First-principles data

r²SCAN+U predicts that MnSO4 [Pmn21] has a bandgap pressure coefficient αP of 7.1 meV/GPa, a computed volumetric deformation potential of the energy gap of -0.50 eV, a computed logarithmic volume derivative of the minimum direct bandgap of -0.75 eV, a volume scaling exponent of the magnetic moment of 0.03 and a bulk modulus (K) of 71.0 GPa. Experimentally, HgS (cinnabar, P3121) has a bulk modulus of 19.4 GPa (diamond-anvil powder XRD). r²SCAN+rVV10 gives HgS [I4̄3m, No. 217] a bandgap pressure coefficient αP of 59.3 meV/GPa, a computed volumetric deformation potential of the energy gap of -2.78 eV, a computed logarithmic volume derivative of the minimum direct bandgap of -2.81 eV and a bulk modulus (K) of 46.9 GPa. DFT-r2SCAN predicts that TiGeO₄ [I4̄m2, No. 119] has a bandgap pressure coefficient αP of 3.0 meV/GPa, a computed volumetric deformation potential of the energy gap of -0.61 eV, a computed logarithmic volume derivative of the minimum direct bandgap of -2.97 eV and a bulk modulus (K) of 203 GPa. r²SCAN+rVV10 predicts that CrSbSe₃ [Pnma, No. 62] has a bandgap pressure coefficient αP of -17.3 meV/GPa, a computed volumetric deformation potential of the energy gap of 0.69 eV, a computed logarithmic volume derivative of the minimum direct bandgap of 0.13 eV, a volume scaling exponent of the magnetic moment of 0.26 and a bulk modulus (K) of 39.8 GPa. r²SCAN+rVV10 gives MnAu₂(CN)₈·8H₂O [P1̄, No. 2] a bandgap pressure coefficient αP of -208 meV/GPa, a computed volumetric deformation potential of the energy gap of 3.23 eV, a computed logarithmic volume derivative of the minimum direct bandgap of 3.15 eV, a volume scaling exponent of the magnetic moment of -0.02 and a bulk modulus (K) of 15.6 GPa. DFT-r2SCAN gives Na3Mg2SbS6 [C2/m] a bandgap pressure coefficient αP of 3.9 meV/GPa, a computed volumetric deformation potential of the energy gap of -0.19 eV, a computed logarithmic volume derivative of the minimum direct bandgap of -0.97 eV and a bulk modulus (K) of 49.2 GPa. In the lab, Cs3Bi2Br9 (P-3m1) shows a bulk modulus of 12 GPa (powder, synchrotron XRD in diamond anvil cell). r²SCAN+rVV10 predicts that Cs3Bi2Br9 [P-3m1] has a bandgap pressure coefficient αP of -129 meV/GPa, a computed volumetric deformation potential of the energy gap of 2.02 eV, a computed logarithmic volume derivative of the minimum direct bandgap of 1.55 eV and a bulk modulus (K) of 15.7 GPa. As measured, AgGaSe2 (I-42d) has a pressure slope of the gap of 53 meV/GPa (chalcopyrite, 300 K) and a bulk modulus of 65 GPa (chalcopyrite). DFT-r2SCAN gives chalcopyrite AgGaSe₂ a bandgap pressure coefficient αP of 47.9 meV/GPa, a computed volumetric deformation potential of the energy gap of -2.76 eV, a computed logarithmic volume derivative of the minimum direct bandgap of -2.76 eV and a bulk modulus (K) of 57.5 GPa. r²SCAN+rVV10 predicts that Ga₂BiP [I4̄2d, No. 122] has a bandgap pressure coefficient αP of 123 meV/GPa, a computed volumetric deformation potential of the energy gap of -7.82 eV, a computed logarithmic volume derivative of the minimum direct bandgap of -7.82 eV and a bulk modulus (K) of 63.5 GPa. DFT-r2SCAN predicts that Rb₂Zn(H₂P₂O₇)₂·2H₂O [P1̄, No. 2] has a bandgap pressure coefficient αP of 79.8 meV/GPa, a computed volumetric deformation potential of the energy gap of -1.79 eV, a computed logarithmic volume derivative of the minimum direct bandgap of -1.91 eV and a bulk modulus (K) of 22.4 GPa. DFT-r2SCAN predicts that SrMgAsF [P4/nmm] has a bandgap pressure coefficient αP of -3.0 meV/GPa, a computed volumetric deformation potential of the energy gap of 0.16 eV, a computed logarithmic volume derivative of the minimum direct bandgap of 0.18 eV and a bulk modulus (K) of 52.0 GPa. DFT-r2SCAN gives K₄PbF₆ [R3̄c, No. 167] a bandgap pressure coefficient αP of 62.2 meV/GPa, a computed volumetric deformation potential of the energy gap of -1.57 eV, a computed logarithmic volume derivative of the minimum direct bandgap of -1.43 eV and a bulk modulus (K) of 25.3 GPa. DFT-r2SCAN predicts that hexagonal YGaO₃ [P6₃cm, No. 185] has a bandgap pressure coefficient αP of 34.6 meV/GPa, a computed volumetric deformation potential of the energy gap of -5.89 eV, a computed logarithmic volume derivative of the minimum direct bandgap of -6.17 eV and a bulk modulus (K) of 171 GPa. r²SCAN+U predicts that Li₈Mn₂Pa₂O₁₁ [P1, No. 1] has a bandgap pressure coefficient αP of -12.2 meV/GPa, a computed volumetric deformation potential of the energy gap of 0.86 eV, a computed logarithmic volume derivative of the minimum direct bandgap of 0.58 eV, a volume scaling exponent of the magnetic moment of 0.03 and a bulk modulus (K) of 70.7 GPa. DFT-r2SCAN predicts that YIn2CrS6 [R3] has a bandgap pressure coefficient αP of 21.2 meV/GPa, a computed volumetric deformation potential of the energy gap of -1.77 eV, a computed logarithmic volume derivative of the minimum direct bandgap of -1.33 eV, a volume scaling exponent of the magnetic moment of 0.38 and a bulk modulus (K) of 83.7 GPa. DFT-r2SCAN gives LaAgP₄O₁₂ [P2₁/c, No. 14] a bandgap pressure coefficient αP of 35.8 meV/GPa, a computed volumetric deformation potential of the energy gap of -1.75 eV, a computed logarithmic volume derivative of the minimum direct bandgap of -1.72 eV and a bulk modulus (K) of 48.9 GPa. r²SCAN+rVV10 gives PdGa₂Br₈ [C2/m, No. 12] a bandgap pressure coefficient αP of -146 meV/GPa, a computed volumetric deformation potential of the energy gap of 1.45 eV, a computed logarithmic volume derivative of the minimum direct bandgap of 1.21 eV and a bulk modulus (K) of 9.9 GPa. Experiment gives CaS (oldhamite, Fm-3m) a bulk modulus of 56.7 GPa (isothermal, high-pressure XRD). DFT-r2SCAN gives CaS [P63/mmc] a bandgap pressure coefficient αP of -27.0 meV/GPa, a computed volumetric deformation potential of the energy gap of 1.63 eV, a computed logarithmic volume derivative of the minimum direct bandgap of 1.48 eV and a bulk modulus (K) of 60.3 GPa. DFT-r2SCAN gives La3CuSiS7 [P63] a bandgap pressure coefficient αP of -9.8 meV/GPa, a computed volumetric deformation potential of the energy gap of 0.65 eV, a computed logarithmic volume derivative of the minimum direct bandgap of 0.18 eV and a bulk modulus (K) of 66.3 GPa. DFT-r2SCAN gives CaMoON₂ [P1, No. 1] a bandgap pressure coefficient αP of -30.6 meV/GPa, a computed volumetric deformation potential of the energy gap of 3.63 eV and a bulk modulus (K) of 119 GPa. r²SCAN+rVV10 predicts that C₂₀H₂₀CoN₂O₈ [P1̄, No. 2] has a bandgap pressure coefficient αP of -34.2 meV/GPa, a computed volumetric deformation potential of the energy gap of 0.70 eV, a computed logarithmic volume derivative of the minimum direct bandgap of 0.66 eV, a volume scaling exponent of the magnetic moment of -0.05 and a bulk modulus (K) of 20.5 GPa. DFT-r2SCAN gives Rb₂PaF₇ [C2/c, No. 15] a bandgap pressure coefficient αP of 8.3 meV/GPa, a computed volumetric deformation potential of the energy gap of -0.32 eV, a computed logarithmic volume derivative of the minimum direct bandgap of -0.38 eV and a bulk modulus (K) of 38.4 GPa. r²SCAN+rVV10 gives CuVO₄ [Imma, No. 74] a bandgap pressure coefficient αP of 1.7 meV/GPa, a computed volumetric deformation potential of the energy gap of -0.13 eV and a bulk modulus (K) of 75.0 GPa. r²SCAN+rVV10 predicts that C₂H₆O₆Zn [P2₁/c, No. 14] has a bandgap pressure coefficient αP of -5.1 meV/GPa, a computed volumetric deformation potential of the energy gap of 0.16 eV and a bulk modulus (K) of 30.8 GPa.